According to SevenNet-l3i5 (machine-learned potential), the Pt-Au compound PtAu₂ in I4/mmm, tetragonal has an atomic volume of 17.3 Å3/atom. According to GGA-PBEsol, the Fe-Co-Pd-Ru compound FeCoPdRu in Pmmm, orthorhombic has an atomic volume of 12.4 Å3/atom. According to optB88-vdW, ZnSbBiSe in P4/nmm, tetragonal (at 3 GPa) has an atomic volume of 24.9 Å3/atom. According to DFT-LDA, HgMnSeTe in R3̄m, rhombohedral has an atomic volume of 21.7 Å3/atom. Experimentally, Li2TiO3 (C2/c) has a volume of 8.86 Å³/atom (diffraction). At the MACE-MPA-0 (machine-learned potential) level, Li₂TiO₃ (lithium metatitanate) in Immm, orthorhombic shows an atomic volume of 8.9 Å3/atom. At the MACE-MPA-0 (machine-learned potential) level, the vanadium molybdenum nitride VMoN₂ in P6̄m2, hexagonal (+1.5% uniaxial deformation along [112̄0]) shows an atomic volume of 9.5 Å3/atom. According to MACE-MPA-0 (machine-learned potential), the Au-Cu-In compound AuCuIn₄ in I422, tetragonal has an atomic volume of 21.7 Å3/atom. When unstrained NiFe (P4/mmm) is measured, the volume is 11.49 Å³/atom (diffraction). According to GGA-PBE, NiFe in R-3m (-0.8% biaxial strain in the (0001) plane) has an atomic volume of 11.2 Å3/atom.